DFT results

compound & symmetry & experimental value & method & calculated band gap [eV] \\
\hline
Al2Ge5O13 & P-1, triclinic & - & HSE06 & 4.3 \\
HfV10O27 & P1, triclinic & - & HSE06 & 3.1 \\
Ba3InSb3 & Cmce, orthorhombic & - & HSE06 & 0.7 \\
Na4Zr4In3N2 & P3m1, trigonal & - & r2SCAN+rVV10 & 0.0 \\
KTh2(PO4)3 & C2/c & - & HSE06 & 7.0 \\
NiAs-type AlAs & P63/mmc & AlAs (zinc blende, F-43m): band gap = 2.15 eV (300 K, indirect) & HSE06 & 0.0 \\
CsWS3 & Immm, orthorhombic & - & HSE06 & 2.5 \\
Bi2Te2S & P63mc, hexagonal & Bi2Te2S (R-3m): band gap = 0.22 eV (polycrystal, from the Seebeck coefficient against temperature) & HSE06 & 0.7 \\
Cs2Ba25Ti2O28 & I4mm, tetragonal & - & HSE06 & 0.0 \\
BaSe3 & P-421m, tetragonal & band gap = 1.6 eV (powder, optical absorption edge) & HSE06 & 1.9 \\
Li2O & Pnma & Li2O (Fm-3m): band gap = 8.0 eV & HSE06 & 7.5 \\
(H3O)Ti2O3(HF)F3·2H2O & P-1, triclinic & - & r2SCAN & 2.4 \\